## orthorhombic Cu1 Na1 Se1 (Cmme), -2% isotropic strain within the (001) plane
PBEsol results
mean atomic volume: 24.3 Å³/atom
experimental value: unstrained Cu1 Na1 Se1 (P4/nmm): volume 19.11 Å³/atom (diffraction)

## rhombohedral Sb3 Se8 V1 (R3̄m)
rev-vdW-DF2 results
mean density of states in a window of roughly ±0.4 eV centred on EF: 0.465 states/eV per atom
DOS spin polarization near EF: 13.79 %
maximum local spin moment: 1.001 μB

## Mn2GeBr6 (C2/m)
PBEsol+SOC results
maximum local spin moment: 4.403 μB
largest absolute orbital contribution to an atom's magnetic moment: 0.012 μB

## AuGaSe2 (R-3m)
r²SCAN results
calculated band gap Eg: 0.22 eV

## monoclinic Se5 Te3 W4 (Cm), [010] axis strained by +3.6%, remaining dimensions unchanged
r²SCAN+D3(BJ) results
directional harmonic mean hole mass ⟨1/mh*⟩⁻¹: 0.893 m_0
total energy per atom referenced to zero strain: 14.21 meV per atom
uniaxial tensile stress (negative in compression): 5.441 GPa

## B19 NbPt, shear strain of +3.6% between the [010] and [001] directions
PBEsol results
mean density of states in a window of roughly ±0.2 eV centred on EF: 0.849 states/eV per atom
average vF: 4.046 10⁵ m/s
total energy per atom referenced to zero strain: 5.213 meV per atom
shearing stress (τ): 2.901 GPa

## orthorhombic Mn2 N1 (Pnnm), +2% isotropic strain within the (001) plane
WC results
total magnetic moment per atom: 1.49 Bohr magnetons per atom

## Zr2CdAl (P4/mmm)
SOGGA results
mean atomic volume: 19.5 Å³/atom

## monoclinic Ga1 Ni2 S3 (Cm), Imm2 atomic arrangement
r²SCAN results
mean density of states in a window of roughly ±0.4 eV centred on EF: 0.814 states/eV per atom
energy relative to the ordered Cc structure: 7.226 meV per atom

## orthorhombic Cr1 Rh1 (Amm2)
r²SCAN results
θD from the mean sound velocity: 479.9 K

## cubic Cs3 F1 S1 (Pm3̄m), in the unit cell of Rb₃SF
r²SCAN results
strong-absorption onset (α = 10 μm⁻¹): 3.483 eV
R(589 nm): 12.29 %
index of refraction at 589 nm: 2.080
optical constant k at λ = 589 nm: 0.000
index of refraction at 193 nm: 1.467
optical constant k at λ = 193 nm: 0.582

## tetragonal Cl4 Rb2 S1 (I4/mmm)
MACE-MPA-0+D3(BJ) (machine-learned potential) results
remark: without LO-TO splitting
highest-frequency Γ mode without LO–TO splitting: 270 cm-1